Simulation summary

| Formula | Space group | Case | experiment | Functional | Remark | Result |
|---|---|---|---|---|---|---|
| rutile-type SiO2 | - | - | volume = 7.77 Å³/atom (diffraction) | DFT (LDA) | - | volume 7.7 Å³ per atom |
| Rb3NaV2O7 | C2221 | - | - | PBE+U | - | energy of formation -2.37 eV per atom |
| intermetallic Ag2PtGa | F-43m, no. 216 | - | - | DFT-PBE | - | lowest optical phonon at the zone centre (negative if imaginary) 92.73 cm⁻¹ |
| lanthanum niobium oxide (LaNbO4) | I4_1/a, no. 88 | 5 GPa | LaNbO4 (C2/c) at ambient pressure: volume = 13.95 Å³/atom (diffraction) | PET-OMat-S (machine-learned potential) | - | volume 13.9 Å³ per atom |
| HgCuC2O6 | R-3, no. 148 | - | - | DFT-PBE | - | density 5.685 g/cm³; mean distance to the nearest neighbour 1.493 Å; lattice constant a 4.890 Å; lattice constant c 16.25 Å; mean distance from the Cu site to its 6 nearest neighbours 2.129 Å |
| chromium oxide (CrO3) | Ama2, no. 40 | uniaxial [001] strain of -0.75% | - | PBE+D3(BJ) | - | longest distance from O to its first shell of neighbours 1.756 Å; mean transverse strain 0.160 % |
| copper silver oxide (CuAg7O4) | R-3m, no. 166 | +2% isotropic strain within the (10-10) plane | - | DFT-PBE | - | energy relative to the unstrained cell 0.527 meV/atom; mean in-plane stress, positive in tension 0.283 GPa |
| cadmium magnesium cobalt oxide (Cd3MgCo2O6) | P31m, no. 157 | - | - | r2SCAN+rVV10 | not the ground state | volume 13.8 Å³ per atom |
| tin sulfide (SnS2) | - | freestanding sheet | - | DFT (LDA) | - | calculated band gap 1.39 eV |
| intermetallic PtCd2 | Fm-3m, no. 225 | same cell size and shape as PtGa2 | - | MACE-MPA-0 (machine-learned potential) | - | bulk modulus 252 GPa |
| indium gallium phosphide (In2GaP3) | I-4m2, no. 119 | ε_biax = -3% in the (110) plane, all other strains zero | - | DFT-PBEsol | - | mean distance to the nearest neighbour 2.410 Å; shortest distance from Ga to its first shell of neighbours 2.345 Å; longest distance from Ga to its first shell of neighbours 2.345 Å |
| thallium bismuth sulfide (TlBiS2) | R-3m, no. 166 | uniaxial [11-20] strain of -1.2% | unstrained TlBiS2 (R-3m): volume = 26.59 Å³/atom (295 K, diffraction) | DFT-PBEsol | - | volume 26.0 Å³ per atom |
| SnSiO4 | Pnc2 | - | - | MACE-MPA-0 (machine-learned potential) | - | shear modulus (Hill average) 56.23 GPa; Young's modulus (Hill average) 148.2 GPa; Poisson's ratio (Hill average) 0.318; longitudinal speed of sound in a polycrystal 6.063 km/s; transverse speed of sound in a polycrystal 3.131 km/s; elastic Debye temperature 481.7 K |
| Sc6CdB2Sb | P4/mmm | - | - | PET-OMAD-S (machine-learned potential) | - | elastic constant C44 44.73 GPa |
| intermetallic Ta3Nb4Ru7 | P4mm, no. 99 | ε_biax = +2.25% in the (001) plane, all other strains zero | - | PET-OMat-S (machine-learned potential) | - | energy relative to the unstrained cell 23.28 meV/atom; mean in-plane stress, positive in tension 9.853 GPa |
| InGaSeTe | Amm2, no. 38 | - | - | DFT-PBE | - | volume 29.0 Å³ per atom |
| intermetallic AgCu2In | F-43m, no. 216 | 6 GPa | - | DFT-r2SCAN | - | density of states within about 0.2 eV of the Fermi level 0.249 states/eV per atom; mean Fermi velocity 13.60 10⁵ m/s |
| titanium cobalt nickel silicide (Ti3Co2Ni2Si5) | Pmm2, no. 25 | - | - | DFT-PBE | - | energy of formation -0.56 eV per atom |
| cadmium mercury telluride (CdHg2Te3) | C2, no. 5 | uniaxial [100] strain of -0.75% | - | PBE+D4 | doubtful | mean electron mass 0.36 electron masses |
| simple cubic Sn | - | initial space group: Pm-3m | - | WC | doubtful | density of states within about 0.4 eV of the Fermi level 0.603 states/eV per atom |
| ordered Al0.75In0.25N | Amm2, no. 38 | Imm2-type ordering | - | SevenNet-l3i5+D3(BJ) (machine-learned potential) | - | energy of formation -1.07 eV per atom |
| iron carbide (Fe2C) | Pnnm, no. 58 | - | - | SevenNet-l3i5 (machine-learned potential) | - | volume 9.5 Å³ per atom |
| MnPtNi6 | P4/mmm | - | - | DFT (LDA) | doubtful: it includes the strain energy of another functional's geometry | energy of formation -0.01 eV per atom |
| In3GaAsSb3 | Pmm2, no. 25 | - | - | PET-MAD-S 1.6 (machine-learned potential) | without LO-TO splitting | top optical phonon 221 cm⁻¹ |
| intermetallic RhPtAl2 | P4/mmm, no. 123 | - | - | DFT-PBEsol | - | energy of formation -1.01 eV per atom |
| tin oxide (SnO2) | - | freestanding sheet, +2% in-plane uniaxial strain perpendicular to the shortest lattice vector | - | rigid-ion Morse (force field) | - | energy relative to the unstrained cell 5.338 meV/atom; uniaxial stress, positive in tension 2.776 N/m |
| face-centered cubic Rh | - | - | C44 = 184 GPa (single crystal), Poisson's ratio = 0.27, longitudinal speed of sound = 6190 m/s (fcc, 293 K), transverse speed of sound = 3470 m/s, or 3.47 km/s, Debye temperature = 512 K (compiled low-temperature limit) | DFT-PBEsol | - | elastic constant C44 212.9 GPa; Poisson's ratio (Hill average) 0.254; longitudinal speed of sound in a polycrystal 6.482 km/s; transverse speed of sound in a polycrystal 3.724 km/s; elastic Debye temperature 516.7 K |
| Nb4CN3 | P-3m1, no. 164 | - | - | DFT-PBEsol | - | energy of formation -1.18 eV per atom |
| WMo3S8 | P-6m2 | - | - | rVV10 | - | bulk modulus 58 GPa |
| ZnHgSeTe | R3m, no. 160 | same cell size and shape as CdHgSeTe | - | MACE-MPA-0 (machine-learned potential) | - | lowest optical phonon at the zone centre (negative if imaginary) 38.63 cm⁻¹ |
| intermetallic TiAl | P-6m2, no. 187 | +3% isotropic strain within the (0001) plane | - | DFT-PBE | - | strain normal to the (0001) plane -1.931 % |
| hafnium zirconium carbide (Hf2ZrC3) | Fmmm, no. 69 | - | - | DFT-PBE | - | calculated band gap 0.00 eV |